Computed values

NaLaHf₂O₆ [I-42m] | DFT (r2SCAN) | energy of formation: -3.61 eV per atom
Cr₂MnB₂ [P4/mbm], same cell size and shape as W₂MnB₂ | DFT (PBEsol) | theoretical band gap: 0.00 eV
MgZrRuIn [F-43m] | SevenNet-l3i5 (machine-learned potential) (remark: without LO-TO splitting) | top optical phonon: 233 cm⁻¹
Mo₄Se₇S, free-standing 2D crystal, -1% equibiaxial in-plane strain | HSE06@PBE (remark: doubtful) | electron affinity: 3.31 eV
beta-scandium | DFT (PBE) | density of states within about 0.2 eV of the Fermi level: 2.566 states/eV per atom | mean Fermi velocity: 2.252 10⁵ m/s | shear modulus (Hill average): 10.54 GPa | Young's modulus (Hill average): 29.68 GPa | elastic constant C11: 54.50 GPa | elastic constant C12: 53.16 GPa [lab value: Sc (hcp, P63/mmc): Young's modulus = 75.5 GPa; Sc (hexagonal, P63/mmc): shear modulus = 29.1 GPa]
Zn₂SSe [P3m1] | PBE+D3 | theoretical smallest direct gap: 1.374 eV
scandium orthoniobate [P-4m2] | DFT (PBE) | theoretical band gap: 1.78 eV [lab value: ScNbO4 (monoclinic wolframite-type, P2/c): band gap = 4.8 eV (powder, UV-vis diffuse reflectance)]
TaSbO5 [Pm], -4.5% biaxial strain in the (001) plane, other dimensions held | DFT (PBEsol) | lowest optical phonon at the zone centre (negative if imaginary): 80.39 cm⁻¹ | mean electronic relative permittivity: 4.712 | long-wavelength refractive index (mean over directions): 2.171
PtAg3 [P2/m] | revPBE | density of states within about 0.2 eV of the Fermi level: 0.340 states/eV per atom | mean Fermi velocity: 8.173 10⁵ m/s
MoCu2Al [P4/mmm] | MACE-MPA-0 (machine-learned potential) | shear modulus (Hill average): 56.63 GPa | Young's modulus (Hill average): 153.7 GPa | elastic constant C11: 259.6 GPa | elastic constant C12: 164.3 GPa | elastic constant C13: 164.7 GPa | elastic constant C33: 171.6 GPa
Zn₅Se₂Te₃ [I-4m2] | DFT (PBE) | mean electron mass: 0.08 electron masses
VFeSi [F-43m] | PET-OMat-S (machine-learned potential) | volume: 13.6 Å³ per atom
rock-salt CaTe [Fm-3m] | WC | volume: 31.2 Å³ per atom [lab value: volume = 31.93 Å³/atom (diffraction)]
AlB₂N₃ [Imm2] | DFT (PBE) | lattice constant a: 2.734 Å | lattice constant b: 8.213 Å | lattice constant c: 3.935 Å | density: 3.407 g/cm³ | mean distance to the nearest neighbour: 1.622 Å | shortest distance from B to its first shell of neighbours: 1.576 Å
vacancy-ordered double perovskite cesium palladium(IV) bromide | HSEsol | theoretical band gap: 1.54 eV [lab value: band gap = 1.58 eV (single crystal, diffuse reflectance)]
AgCuHgI₄ [P222] | GFN1-xTB (tight binding) | theoretical band gap: 2.94 eV